* orthorhombic Ba<sub>2</sub>SrTi<sub>3</sub>O<sub>9</sub> (space group Cmmm), -3.6% uniaxial deformation along [010]: DFT-PBE longest center-to-vertex distance in the Ba coordination polyhedron 2.845 Å, average Poisson strain 0.897 %
* alpha-Sn, at 2 GPa: DFT-PBE electronic density of states at the Fermi level N(E<sub>F</sub>) 0.054 states/eV per atom
* orthorhombic ordered Sn<sub>0.125</sub>Si<sub>0.375</sub>Ge<sub>0.5</sub> (space group Pmm2), ε<sub>biax</sub> = -3% in the (001) plane: DFT-r2SCAN longest center-to-vertex distance in the Sn coordination polyhedron 2.583 Å, strain perpendicular to the (001) plane 2.196 %
* YSc4N5 (space group C2/m): MACE-MPA-0 (machine-learned potential) B<sub>0</sub> 179 GPa
* trigonal ZnAl<sub>2</sub>SiO<sub>6</sub> (space group P-3m1), at 1.5 GPa: HSE06@PBE calculated minimum direct energy gap 2.645 eV
* anatase HfO<sub>2</sub> (space group I4<sub>1</sub>/amd): DFT-PBE (remark: doubtful) energy relative to the fluorite phase -96.30 meV per atom
* TaNbP2 (space group Imm2), -1% biaxial strain in the (001) plane: PET-MAD-S 1.6 (machine-learned potential) cell volume per atom 15.7 A^3/atom
* WSe3 (space group P4/ncc): r²SCAN+rVV10 harmonic mean of the directional hole effective masses 1.468 mₑ
* CaPbZrTiO6 (space group Aem2): DFT-HSE06 calculated energy gap 4.10 eV
* monoclinic Pt<sub>3</sub>PdSiGe<sub>3</sub> (space group Pm): PET-OMat-S (machine-learned potential) E<sub>f</sub> -0.51 eV atom⁻¹
* rhombohedral ordered MgGe<sub>0.5</sub>Si<sub>0.5</sub>O<sub>3</sub> (space group R3), ε<sub>biax</sub> = -3.6% in the (0001) plane: r²SCAN+D3(BJ) harmonic mean of the directional hole effective masses 1.553 mₑ
* hexagonal CdS (space group P6<sub>3</sub>/mmc): r²SCAN+rVV10 (remark: without LO-TO splitting) ω<sub>max</sub>(Γ) 277 cm⁻¹; vs measured: CdS (F-43m): highest zone-centre phonon 246 cm⁻¹ (film, 4.1 nm, 100 K, in situ resonant Raman)
* cubic AuGaAl (space group F-43m): WC density of states within about 0.2 eV of the Fermi energy 0.292 states/eV per atom, mean magnitude of the group velocity on the Fermi surface 11.50 10⁵ m/s
* Sc<sub>2</sub>BiSbSe<sub>4</sub>Te<sub>2</sub>, atomically thin sheet: DFT-PBEsol (remark: doubtful) ionization potential (IP) 4.58 eV
* R8 Si: spline MEAM (force field) (remark: doubtful: this method may have relaxed the cell to another structure than the given one) VRH shear modulus G 108.0 GPa, Young's modulus E in the Hill approximation 277.0 GPa, energy relative to the diamond cubic phase 75.50 meV per atom, ν<sub>H</sub> 0.283, empirically estimated Vickers hardness 16.30 GPa, longitudinal sound speed in the polycrystalline material 11.42 km/s; vs measured: Si (Fd-3m): shear modulus 65 GPa (single crystal, approximate), Young's modulus 160 GPa (300 K, nominal value), longitudinal speed of sound 8430 m/s; Si (diamond cubic, Fd-3m): Poisson's ratio 0.28 (300 K, (100) orientation); Si (diamond, Fd-3m): Knoop hardness 1150 kgf/mm² (300 K)
* tetragonal ZnSnO<sub>2</sub> (space group P4mm): PBE+D3(BJ) mass density 5.351 g/cm^3, mean nearest-neighbor separation 2.076 Å, a-axis length 3.888 Å, average distance from the Zn site to its 4 nearest neighbors 2.021 Å
* zincblende ZnSe, ε<sub>biax</sub> = -0.75% in the (110) plane: DFT-PBE cell volume per atom 23.3 A^3/atom; vs measured: unstrained ZnSe (F-43m): volume 22.76 Å³/atom (diffraction)
* HfPbSe<sub>2</sub>Te<sub>2</sub>, atomically thin sheet, fixed HfSnSe<sub>2</sub>Te<sub>2</sub> cell: HSEsol calculated energy gap 0.00 eV
* monoclinic ordered TiGe<sub>0.25</sub>Si<sub>1.75</sub> (space group C2): SevenNet-0 (machine-learned potential) cell volume per atom 14.5 A^3/atom
* rhombohedral ordered Sn<sub>0.2</sub>Ge<sub>0.4</sub>Si<sub>0.4</sub> (space group R3m), at 2 GPa: DFT-r2SCAN cell volume per atom 23.3 A^3/atom
* monoclinic InGaO<sub>3</sub> (space group C2/m), -0.5% uniaxial deformation along [010]: PET-OMAD-S (machine-learned potential) cell volume per atom 12.4 A^3/atom; vs measured: unstrained InGaO3 (P63/mmc): volume 11.42 Å³/atom (diffraction)
* Y3Pd4 (space group R-3), at 2 GPa: DFT-PBE cell volume per atom 20.5 A^3/atom
* tetragonal ordered BaZr<sub>0.5</sub>Ti<sub>0.5</sub>O<sub>3</sub> (space group P4/mmm), +1% uniaxial deformation along [001]: DFT-HSE06 calculated energy gap 3.68 eV; vs measured: unstrained BaZr0.5Ti0.5O3 (alloy, Pm-3m): band gap 3.3 eV (diffuse reflectance)
* trigonal Al<sub>3</sub>PAsSb (space group P3m1), at 2 GPa: HSE06@PBE calculated minimum direct energy gap 1.328 eV
* alpha′-CoFe: DFT-PBEsol cell volume per atom 11.0 A^3/atom; vs measured: volume 11.66 Å³/atom (diffraction)
* trigonal Ge<sub>2</sub>SbAlTe<sub>5</sub> (space group P3m1), ε<sub>biax</sub> = +1% in the (0001) plane: DFT (LDA) strain energy 1.571 meV per atom, average in-plane stress (tensile positive) 0.903 GPa
* AlB2-type TaB<sub>2</sub> (space group P6/mmm): DFT-r2SCAN stiffness matrix element C13 208.9 GPa, stiffness matrix element C33 470.8 GPa, stiffness matrix element C44 220.0 GPa, ν<sub>H</sub> 0.230, longitudinal sound speed in the polycrystalline material 6.960 km/s, transverse sound velocity v<sub>t</sub> of the polycrystalline aggregate 4.121 km/s
* monoclinic PtPdSe<sub>4</sub> (space group P2<sub>1</sub>/c), ε<sub>biax</sub> = +2% in the (001) plane: rev-vdW-DF2 longest center-to-vertex distance in the Se coordination polyhedron 2.510 Å, strain perpendicular to the (001) plane -7.096 %
* monoclinic ordered In<sub>0.5</sub>Ga<sub>0.5</sub>N (space group Cm): DFT-r2SCAN (remark: without LO-TO splitting) ω<sub>max</sub>(Γ) 683 cm⁻¹
* CdIn2Se2Te2 (space group C2): PBEsol+D3(BJ) conduction-band effective mass 0.08 mₑ
* B20 RhSi (space group P213): HSEsol calculated energy gap 0.00 eV
* Mo4S2SeTe5 (space group P3m1): SevenNet-0 (machine-learned potential) (remark: doubtful: it includes the strain energy of another functional's geometry) E<sub>f</sub> -0.48 eV atom⁻¹